Computed values

formula, symmetry, theory, remark, ΔE_f [eV/atom], measured
Be2CuGaS4, I-42m, r²SCAN, -, -1.0, -
orthorhombic WMoTe4, "Pmn21, orthorhombic", TPSS, doubtful: it includes the strain energy of another functional's geometry, -0.2, -
monoclinic Y6SiS5, "C2/m, monoclinic", PBEsol, -, -2.0, -
tetragonal CdAs2, "P41212, tetragonal", r2SCAN+D3(BJ)-ATM+SOC, doubtful: it includes the strain energy of another functional's geometry, -0.1, CdAs2 (I4122): formation enthalpy = -23.4 kJ/mol (by electromotive force measurements)
tetragonal Ga6AlN7, "I-4m2, tetragonal", HSE06, -, -0.7, -
Co2Cu2Ag3Al, P4mm, r²SCAN, -, 0.1, -
monoclinic Al5GaPAs2Sb3, "Cm, monoclinic", r²SCAN, -, -0.4, -
orthorhombic Hf6CoPd2, "Amm2, orthorhombic", r2SCAN+rVV10, doubtful: it includes the strain energy of another functional's geometry, -0.3, -
LaNiRuGe2, I-4m2, r2SCAN+rVV10, -, -0.7, -
orthorhombic Sc2CoAs, "Amm2, orthorhombic", PBEsol, -, -0.8, -
tetragonal VPt12Zn3, "P4/mmm, tetragonal", HSE06, doubtful: it includes the strain energy of another functional's geometry, -0.5, -
monoclinic CaLa2ZrO6, "P21/c, monoclinic", PBEsol, -, -3.4, -